With DFT (PBEsol), we obtain for In3GaP4 (Amm2) (+2.25% shear strain between [100] and [010]) a calculated bandgap energy of 0.51 eV. Experimentally, In0.75Ga0.25P (P63mc) has a band gap of 1.6 eV (nanostructure, 10 K, photoluminescence assigned to band-to-band emission).
Calculations on Sc7InN8 (R-3m) (+1.12% shear strain between [0001] and [1-100]) with PET-OMat-S (machine-learned potential) yield a total energy per atom referenced to zero strain of 0.508 meV/atom and a shear stress component of 1.284 GPa.
With DFT (PBEsol), we obtain for SnSiO4 (Cmmm) (+1% biaxial strain in the (010) plane, other dimensions held) a calculated Eg (direct) of 1.804 eV.
Calculations on PbAl2HfO6 (I-42m) (at 20 GPa) with DFT (PBEsol) yield a volumetric change of -8.046 %.
Calculations on MgZnO2 (Pmn2_1) (+3% uniaxial strain along [001]) with DFT (PBE) yield a unit-cell edge length a of 3.272 angstrom, a lattice parameter b of 5.622 angstrom, a cell length c of 5.398 angstrom, a density of 4.069 g/cm3, a nearest-neighbor distance averaged over all atoms of 1.995 angstrom and a shortest bond length from Zn to its first coordination sphere of 2.002 angstrom.
Calculations on a two-dimensional crystal of HfSSe (-0.5% biaxial strain in its plane) with r2SCAN meta-GGA yield an electron affinity of 4.93 eV.
With LAK, we obtain for Na4SiCO6 (C2) a calculated Eg (direct) of 3.503 eV.
With SevenNet-0 (machine-learned potential), we obtain for CdZn2Sc2O6 (R3m) a formation energy from the elements of -2.28 eV atom⁻¹.
Calculations on LiAg3Cl4 (C2/m) (+1.5% biaxial strain in the (001) plane) with DFT (PBE) yield a mean atomic volume of 21.2 Å3/atom.
With DFT (PBEsol), we obtain for Co3Pt3Cu2 (R3m) a net magnetic moment μ of 0.77 Bohr magnetons per atom.
With SCAN, we obtain for Ru3Pt (Imm2) an average DOS within approximately ±0.2 eV of the Fermi level of 1.021 states/eV per atom and a mean carrier speed at the Fermi energy of 4.099 10⁵ m/s.
With optB88-vdW, we obtain for AlBNAs (Cm) a formation energy from the elements of -0.39 eV atom⁻¹.
With PET-OMat-S (machine-learned potential), we obtain for MoAl2B2 (Imm2) a formation energy from the elements of 0.04 eV atom⁻¹.
With DFT (PBE), we obtain for WTi2VO8 (Pmmm) (-1.5% uniaxial strain along [100]) a calculated bandgap energy of 0.00 eV.
Calculations on BiScSe2Te (R3m) with PBE+D3(BJ) yield a mean atomic volume of 27.6 Å3/atom.
Calculations on CSi3 (P3m1) with r2SCAN+rVV10 yield an average DOS within approximately ±0.2 eV of the Fermi level of 0.150 states/eV per atom.
Calculations on NaSn2 (I4/mmm) with DFT (PBEsol) yield a unit-cell edge length a of 3.911 angstrom, a cell length c of 10.54 angstrom, a density of 5.365 g/cm3, a nearest-neighbor distance averaged over all atoms of 3.175 angstrom and a minimum nearest-neighbour distance for Sn of 3.097 angstrom.
Calculations on Sr4As2O (I4/mmm) with DFT (PBEsol) (remark: without LO-TO splitting) yield a maximum zone-center phonon frequency (no LO-TO splitting) of 357 cm^-1.
Calculations on CuGaSi2O6 (C2/c) with MACE-MPA-0 (machine-learned potential) (remark: without LO-TO splitting) yield a maximum zone-center phonon frequency (no LO-TO splitting) of 1086 cm^-1.
With DFT (PBE), we obtain for WReO6 (P4/mmm) (at 8 GPa) an average DOS within approximately ±0.2 eV of the Fermi level of 0.159 states/eV per atom.
With PET-MAD-S 1.6 (machine-learned potential), we obtain for HfZr3O8 (Amm2) a mean atomic volume of 11.3 Å3/atom.
Calculations on a sheet of CrPO4 with HSE06 hybrid DFT yield a largest atomic spin magnetic moment of 2.512 μB.
With PBEsol+D3(BJ), we obtain for Cs2AuPBr6 (P4/mmm) (remark: doubtful: the k-mesh, or the interpolation on it, may be too coarse) an average DOS within approximately ±0.2 eV of the Fermi level of 0.142 states/eV per atom.
Calculations on PbSnSe2 (R-3m) with r2SCAN meta-GGA yield a mean atomic volume of 28.4 Å3/atom.